Computed values

Experimentally, BaCrF6 (R-3m) has a volume of 13.83 Å³/atom (diffraction). When rhombohedral BaCrF<sub>6</sub> (R-3m) is calculated with DFT-LDA, the volume is 13 Å³ per atom.
We ran r2SCAN meta-GGA on rhombohedral SrNiSi<sub>2</sub> (R-3m) and found that its volume is 19 Å³ per atom.
When orthorhombic Ti<sub>3</sub>Se (Cmcm) is calculated with r2SCAN meta-GGA, the volume is 16 Å³ per atom.
We ran r2SCAN meta-GGA on tetragonal Mg<sub>2</sub>TeF<sub>2</sub> (I4/mmm) and found that its volume is 15 Å³ per atom.
We ran r2SCAN meta-GGA on BaTiAsPS8 (P3) and found that its volume is 23 Å³ per atom.
When NaCl-type CaSe (+0.5% [111] uniaxial strain) is calculated with DFT (PBEsol), the volume is 25 Å³ per atom.
As measured, NbRh (P4/mmm) has a volume of 15.38 Å³/atom (diffraction). When cubic NbRh (Pm-3m) is calculated with optPBE-vdW, the volume is 16 Å³ per atom.
When rhombohedral CaMg<sub>2</sub>P<sub>2</sub>O<sub>8</sub> (R-3) is calculated with SevenNet-0 (machine-learned potential), the volume is 11 Å³ per atom.
When tetragonal TiPdCu (I4mm) is calculated with r2SCAN meta-GGA, the volume is 14 Å³ per atom.
When rhombohedral LaScIn<sub>2</sub>O<sub>6</sub> (R-3) (-1.6% [11-20] uniaxial strain) is calculated with DFT (PBEsol), the volume is 15 Å³ per atom.
When orthorhombic K<sub>2</sub>Na<sub>2</sub>HfTe<sub>4</sub> (C222) is calculated with HSE06 hybrid DFT, the volume is 43 Å³ per atom.
When orthorhombic NiZnAl (Pmmm) is calculated with SevenNet-0 (machine-learned potential) (remark: doubtful: it relaxed to a cell whose proportions differ from the given one's by over 8%), the volume is 15 Å³ per atom.
When orthorhombic Cs<sub>2</sub>ZnSi (Cmcm) is calculated with DFT-LDA, the volume is 35 Å³ per atom.
We ran r²SCAN+SOC on Na4Br3I (Pm-3m) and found that its volume is 28 Å³ per atom.
When trigonal CoAgSn<sub>2</sub> (P-3m1) is calculated with TM (remark: doubtful: the cell isn't fully relaxed), the volume is 19 Å³ per atom.
We ran r²SCAN+D3(BJ) on monoclinic Sr<sub>2</sub>SnI<sub>6</sub> (C2/m) (+3% (001) biaxial strain) and found that its volume is 46 Å³ per atom.
When YAlPAs (P3m1) is calculated with DFT-LDA, the volume is 26 Å³ per atom.
When tetragonal Ga<sub>3</sub>In<sub>2</sub>Bi<sub>5</sub> (I-4m2) is calculated with HSE06 hybrid DFT, the volume is 35 Å³ per atom.
When hexagonal Cu<sub>5</sub>In (P-62m) is calculated with DFT (PBEsol), the volume is 13 Å³ per atom.
When unstrained NbNi3 (I4/mmm) is measured, the volume is 12.14 Å³/atom (diffraction). We ran PET-OMat-S (machine-learned potential) on gamma''-NbNi<sub>3</sub> (I4/mmm) (-0.5% [110] uniaxial strain) and found that its volume is 12 Å³ per atom.
We ran HSE06+D3(BJ) on monoclinic SnVS<sub>4</sub> (P2/m) (remark: doubtful: the cell isn't fully relaxed) and found that its volume is 19 Å³ per atom.
When hexagonal Zr<sub>2</sub>WN (P6<sub>3</sub>/mmc) is calculated with DFT (PBEsol), the volume is 16 Å³ per atom.
When rhombohedral In<sub>4</sub>P<sub>3</sub>As (R3m) is calculated with r2SCAN meta-GGA, the volume is 26 Å³ per atom.
Measurements on VN (Fm-3m) find a volume of 8.79 Å³/atom (diffraction). We ran DFT-LDA on WC-type VN and found that its volume is 8 Å³ per atom.